AlGaPBi (Cc) | r²SCAN | electron effective mass: 0.06 m_e
ordered Cs0.5Rb0.5K0.5Na0.5S (No. 25) | r²SCAN | total (electronic + ionic) dielectric constant: 11
SnGeBi2Te5 (No. 160) | r2SCAN+rVV10 | lattice parameter along the a axis: 4.324 Å | unit cell dimension c: 54.96 Å | mass per unit volume: 6.982 g/cc | ⟨d_NN⟩: 3.004 Å | smallest first-neighbour distance of tin: 2.964 Å | largest Sn–ligand distance in the first coordination shell: 2.964 Å
ordered InP0.25As0.25Sb0.5 (No. 111) | r²SCAN | bulk modulus: 52 GPa
zinc-blende GaN | PET-OMAD-S (machine-learned potential) | speed of sound (longitudinal, polycrystalline): 7.156 km s⁻¹ | aggregate shear-wave velocity V_S: 4.046 km s⁻¹ | Debye temperature (elastic): 595.6 K [experiment: GaN (P63mc): transverse speed of sound 4.44 km/s (from the single-crystal elastic constants); GaN (wurtzite, P63mc): longitudinal speed of sound 8 km/s, Debye temperature 600 K]
AgCuCo2O4 (No. 187) | PBEsol | mean atomic volume: 10 Å³ per atom
H2Ba2SOI2 (No. 8) | vdW-DF2 | electron effective mass: 0.96 m_e
Ca2P (No. 58) | HSE06 | D(E) averaged from about 0.2 eV below to about 0.2 eV above E_F: 0.643 states/eV per atom
Cs2NaAsCl6 (No. 225) | HSE06 | calculated bandgap energy: 3.9 eV
GePb2Te3 (No. 164) | optB88-vdW | mean atomic volume: 33 Å³ per atom
CdIn4As4S (R3m) | PBEsol (remark: without LO-TO splitting) | ω_max(Γ): 296 1/cm
KCuCl2 (No. 122), biaxially strained by +0.75% in the (001) plane | HSE06 | calculated direct band gap: 3.019 eV